Simulation summary

With DFT-r2SCAN, we obtain for CoNiZr4 (I422) a volume of 18.2 Å³ per atom.
Calculations on Ag3Ba3CaPd3Sr2 (C2) with vdW-DF yield a volume of 31.9 Å³ per atom.
With rVV10, we obtain for HfS6SnV (Cm) a volume of 21.6 Å³ per atom.
With DFT-r2SCAN, we obtain for SrMg4Ga2 (Cmmm) a volume of 23.7 Å³ per atom.
Calculations on Al2GaIr2La2 (C2/m) with HISS+SOC yield a volume of 20.7 Å³ per atom.
Calculations on Br5InTl4 (I4/m) with DFT-r2SCAN yield a volume of 37.2 Å³ per atom.
Calculations on Te3TiZr (P2_1/m) with DFT-PBEsol yield a volume of 25.3 Å³ per atom.
With DFT-PBEsol, we obtain for Cs2AgCuO4 (Amm2) a volume of 22.6 Å³ per atom.
With PET-OMAD-S (machine-learned potential), we obtain for As4Ba2In2Sr (C2/m) a volume of 29.2 Å³ per atom.
Calculations on CdHgMgTe3 (Cm) with DFT-HSE06 yield a volume of 34.8 Å³ per atom.
Calculations on Cs2NiPo2 (Immm) with DFT-PBEsol yield a volume of 38.0 Å³ per atom.
Experimentally, Sn2V (Fddd) has a volume of 20.24 Å³/atom (diffraction). Calculations on Sn2V (I4/mcm) with SevenNet-0 (machine-learned potential) yield a volume of 20.5 Å³ per atom.
Calculations on NbPd6Pt2 (C2/m) with DFT-r2SCAN yield a volume of 15.2 Å³ per atom.
In the lab, BiCuS2 (Pnma) shows a volume of 21.85 Å³/atom (diffraction). With CHGNet 0.3.0 (machine-learned potential), we obtain for BiCuS2 (R-3m) a volume of 26.9 Å³ per atom.
Calculations on Co2IrMn3Si6 (C2/m) with DFT-r2SCAN yield a volume of 10.9 Å³ per atom.
With DFT-PBEsol, we obtain for FeHfP (Pnma) a volume of 13.2 Å³ per atom.
With GAM, we obtain for AgCuHgS2Se2Sn (P1) a volume of 27.0 Å³ per atom.
Calculations on AsMg2PSr (Cmmm) with DFT-r2SCAN yield a volume of 23.5 Å³ per atom.
With DFT-PBEsol, we obtain for Bi2Ga2Hf3Pt4Zr (C2) a volume of 20.8 Å³ per atom.
Calculations on AlIrLu (P-62m) with DFT-r2SCAN yield a volume of 18.2 Å³ per atom.
With DFT-HSE06, we obtain for RhSiTi (Pnma) a volume of 14.1 Å³ per atom.
With PET-OMAD-S (machine-learned potential), we obtain for As3Bi2La6Sb (C2) a volume of 32.0 Å³ per atom.
Calculations on RhPtPd2Ga2 (Pmc21) with PET-MAD-S 1.6 (machine-learned potential) yield a volume of 14.4 Å³ per atom.
With DFT-HSE06, we obtain for OPbSnSr2 (P4/mmm) a volume of 26.3 Å³ per atom.
Calculations on Pb2SSn2Te3 (P4/mmm) with SevenNet-0 (machine-learned potential) yield a volume of 32.5 Å³ per atom.
In experiments on Ta2VO6 (P42/mnm), the volume is 11.05 Å³/atom (diffraction). With DFT-PBEsol, we obtain for Ta2VO6 (Cm) a volume of 11.3 Å³ per atom.
Calculations on Nb4Ta (I4/m) with DFT-PBEsol yield a volume of 17.5 Å³ per atom.
Calculations on Ga2MgS2Te2 (P1) with MACE-MPA-0 (machine-learned potential) yield a volume of 28.2 Å³ per atom.
With DFT-PBEsol, we obtain for AlN3Sc2 (I4/mmm) a volume of 10.3 Å³ per atom.
Calculations on C3Ge (P-4m2) with DFT-r2SCAN yield a volume of 8.6 Å³ per atom.
Calculations on AlAsGa2Sb2 (P1) with DFT-r2SCAN yield a volume of 26.9 Å³ per atom.
With PET-OMAD-S (machine-learned potential), we obtain for Ag4Au3Sn2 (C2/m) a volume of 18.1 Å³ per atom.